Bi₂KO₆Sb in #146, As incorporated on the Sb sublattice (AsSb), site fraction 1/4 / DFT-HSE06 (remark: doubtful: the cells may differ in a second way, such as a distortion that only some of them made, so their differences needn't come from the stated change) / lattice constant a 5.944 Å / lattice constant c 15.81 Å / change in volume per atom 2.054 %
Pt₅RhV₂ in #55 / DFT-r2SCAN (remark: doubtful) / lattice constant a 5.496 Å / lattice constant b 11.00 Å / lattice constant c 3.857 Å
Pb₄S₇Sn₃ in #8 / DFT-r2SCAN / lattice constant a 7.234 Å / lattice constant b 4.177 Å / lattice constant c 23.99 Å
AlGaO₂ in #166 / DFT-r2SCAN / lattice constant a 2.801 Å / lattice constant c 18.18 Å
IrNiSr₂ in #160, Rh incorporated on the Ir sublattice (RhIr), site fraction 1/7 / DFT-r2SCAN / lattice constant a 4.180 Å / lattice constant c 24.39 Å / mean distance from the doped site to its 3 nearest neighbours 2.444 Å / change in volume per atom 0.070 %
As₂In₆PSb₃ in #156, S incorporated on the P sublattice (SP), site fraction 1/4 / DFT-r2SCAN / lattice constant a 4.481 Å / lattice constant c 21.77 Å / mean distance from the doped site to its 4 nearest neighbours 2.754 Å / change in volume per atom 0.672 %
Cl₉Cs₅Nb₂S₄ in #71, Br incorporated on the Cl sublattice (BrCl) (site 2 of 3), site fraction 1/18 / DFT-HSE06 / lattice constant a 7.436 Å / lattice constant b 10.56 Å / lattice constant c 16.56 Å / mean distance from the doped site to its nearest neighbour 2.808 Å / change in volume per atom 0.624 %
wolframite-type GaTaO4 in P2/c, Bi substituting for Ga, 1 in 4 / DFT-HSE06 / lattice constant a 4.706 Å / lattice constant b 5.693 Å / lattice constant c 5.087 Å / mean distance from the doped site to its 6 nearest neighbours 2.270 Å / change in volume per atom 7.186 %
zinc-blende BP in #216 / DFT-HSE06 / lattice constant a 4.519 Å / density 3.008 g/cm³ / mean distance to the nearest neighbour 1.957 Å / mean distance from P to its 4 nearest neighbours 1.957 Å; vs expt.: a = 4.535 Å (cubic zinc blende, ceramic, powder X-ray diffraction), density = 2.9 g/cm³ (sphalerite, low-temperature form)
Ag₄AlMg₃ in #166 / DFT-r2SCAN / lattice constant a 4.612 Å / lattice constant c 22.66 Å
MgO₂Zn in #122, biaxially strained by +0.75% in the (001) plane / DFT-PBEsol / lattice constant a 4.576 Å / lattice constant c 9.088 Å
BCu₂InS₄ in #82, Sb incorporated on the S sublattice (SbS), site fraction 1/20 / DFT-r2SCAN / lattice constant a 5.256 Å / lattice constant c 10.33 Å / mean distance from the doped site to its nearest neighbour 2.257 Å / change in volume per atom 2.152 %
AlCo₂Ni in #123 / DFT-PBEsol / lattice constant a 3.448 Å / lattice constant c 3.689 Å
F₆PbPd in #148, O incorporated on the F sublattice (OF), site fraction 1/24 / DFT-PBEsol / lattice constant a 5.353 Å / lattice constant c 14.96 Å / mean distance from the doped site to its nearest neighbour 1.861 Å / change in volume per atom -3.786 %
O₈SnTi₃ in #3, P incorporated on the O sublattice (PO) (site 2 of 4), site fraction 1/16 / DFT-r2SCAN / lattice constant a 4.567 Å / lattice constant b 5.816 Å / lattice constant c 5.123 Å / mean distance from the doped site to its 3 nearest neighbours 2.161 Å / change in volume per atom 6.212 %
Ag₂CaIn₂ in #69, Zr incorporated on the Ca sublattice (ZrCa), site fraction 1/6 / DFT-PBEsol / lattice constant a 5.998 Å / lattice constant b 6.002 Å / lattice constant c 25.22 Å / mean distance from the doped site to its 16 nearest neighbours 3.532 Å / change in volume per atom -2.307 %
La₃Mn₄Sn₄ in #71 / DFT-r2SCAN (remark: not the ground state) / lattice constant a 4.704 Å / lattice constant b 7.563 Å / lattice constant c 15.52 Å / density 6.685 g/cm³ / mean distance to the nearest neighbour 2.942 Å / mean distance from La to its 6 nearest neighbours 3.370 Å
Pd₉Sc₂Te in #123, Pt incorporated on the Pd sublattice (PtPd) (site 4 of 4), 11.1% Pt substitution / DFT-r2SCAN / lattice constant a 3.983 Å / lattice constant c 12.13 Å / mean distance from the doped site to its 12 nearest neighbours 2.846 Å / change in volume per atom 0.153 %
VSe in Cmcm, Pt substituting for V, 1 in 16 / DFT-r2SCAN (remark: doubtful) / lattice constant a 3.848 Å / lattice constant b 6.381 Å / lattice constant c 6.021 Å / mean distance from the doped site to its 6 nearest neighbours 2.671 Å / change in volume per atom 0.161 %
Al₂CuPt₂Ti in #10, Ag incorporated on the Pt sublattice (AgPt) (12-fold site), site fraction 1/12 / DFT-r2SCAN / lattice constant a 4.688 Å / lattice constant b 7.944 Å / lattice constant c 5.295 Å / mean distance from the doped site to its 12 nearest neighbours 2.858 Å / change in volume per atom 0.531 %
CuMoZr₂ in #225 / DFT-r2SCAN / lattice constant a 6.596 Å
AlGa₄PSb₄ in #8 / DFT-r2SCAN / lattice constant a 7.367 Å / lattice constant b 4.256 Å / lattice constant c 17.55 Å / density 5.022 g/cm³ / mean distance to the nearest neighbour 2.566 Å / mean distance from P to its 4 nearest neighbours 2.497 Å
Al₂Ga₄N₃P₃ in #146, C incorporated on the N sublattice (CN), site fraction 1/6 / DFT-r2SCAN / lattice constant a 5.984 Å / lattice constant c 17.74 Å / mean distance from the doped site to its 4 nearest neighbours 2.021 Å / change in volume per atom -0.133 %
HfMoNb₂ in #123 / DFT-r2SCAN / lattice constant a 3.247 Å / lattice constant c 6.953 Å / density 10.43 g/cm³ / mean distance to the nearest neighbour 2.826 Å / shortest distance between two atoms 2.769 Å
I₄Te in #2 / rVV10 / lattice constant a 7.126 Å / lattice constant b 7.252 Å / lattice constant c 8.473 Å
MgPd14Sb in P4/mmm, In substituting for Pd (site 1 of 5), 1 in 28 / DFT-r2SCAN / lattice constant a 5.618 Å / lattice constant c 7.810 Å / mean distance from the doped site to its 12 nearest neighbours 2.802 Å / change in volume per atom 0.969 %
PtSnTe₄ in #2 / rev-vdW-DF2 / lattice constant a 4.100 Å / lattice constant b 6.420 Å / lattice constant c 7.076 Å / density 7.897 g/cm³ / mean distance to the nearest neighbour 2.762 Å / mean distance from Te to its 3 nearest neighbours 2.849 Å
L12 Pt₃Sn in #221, Zn incorporated on the Pt sublattice (ZnPt), site fraction 1/24 / DFT-r2SCAN / lattice constant a 4.024 Å / mean distance from the doped site to its 12 nearest neighbours 2.816 Å / change in volume per atom -0.079 %
Sc₅Si₃ in #193, Ge incorporated on the Sc sublattice (GeSc) (8-fold site), site fraction 1/20 / DFT-r2SCAN / lattice constant a 7.908 Å / lattice constant c 5.745 Å / mean distance from the doped site to its 8 nearest neighbours 2.838 Å / change in volume per atom -1.009 %
PdRuSi₄ in #166, Al incorporated on the Si sublattice (AlSi) (4-fold site), 6.25% Al substitution / DFT-r2SCAN / lattice constant a 4.053 Å / lattice constant c 19.49 Å / mean distance from the doped site to its 4 nearest neighbours 2.508 Å / change in volume per atom 0.303 %
As₂Ta in #12, Bi incorporated on the As sublattice (BiAs) (8-fold site), site fraction 1/32 / DFT-r2SCAN / lattice constant a 9.418 Å / lattice constant b 3.437 Å / lattice constant c 7.820 Å / mean distance from the doped site to its 8 nearest neighbours 2.949 Å / change in volume per atom 1.112 %
Cd₆S₅Se in #1 / DFT-r2SCAN / lattice constant a 5.920 Å / lattice constant b 7.249 Å / lattice constant c 8.371 Å